With rigid-ion Morse (force field), we obtain for wurtzite MgO (space group P63mc) (+2% biaxial strain in the (10-10) plane) a volume of 12.2 Å³ per atom. When unstrained MgO (Fm-3m) is measured, the volume is 9.31 Å³/atom (296 K, diffraction).